Computed values

compound	symmetry	functional	volume per atom [Å³ per atom]	lab value
TiVW	P4/nmm	r2SCAN meta-GGA	15.3	-
NaRuF6	C2	SevenNet-0 (machine-learned potential)	15.6	-
Ta2Te3	P21/m	r2SCAN+D3(BJ)	26.0	Ta2Te3 (C2/m): volume = 25.83 Å³/atom (diffraction)
Sc6Al2N	Fm-3m	HSE06 hybrid DFT	19.4	-
Ca4CdAg3	Im-3m	DFT (PBEsol)	24.8	-
Sr4Al2Ge2AsP	Pm	MACE-MPA-0 (machine-learned potential)	29.5	-
Ni2CuAuTe8	C2/m	DFT (PBEsol)	23.0	-
Ti8AgPdZn2	I4/mmm	r2SCAN+D3(BJ)	15.9	-
Po6Bi2As4Se3	C2/m	PET-MAD-S 1.6+D3(BJ) (machine-learned potential)	29.9	-
ZnGaNO	Pmc21	DFT (PBEsol)	11.7	-
KZrF5	Immm	r2SCAN meta-GGA	20.2	KZrF5 (P-1): volume = 13.64 Å³/atom (293 K, diffraction)
BaYF5	Immm	PET-MAD-S 1.6 (machine-learned potential)	21.7	-
Sb2SSe2	R3m	rVV10	27.1	-
HfZrPtAu	P4mm	r2SCAN meta-GGA	19.1	-
VAu3	Pm-3m	DFT (PBEsol)	16.6	-
In5GaN3PAs2	Cm	PET-OMAD-S (machine-learned potential)	20.1	-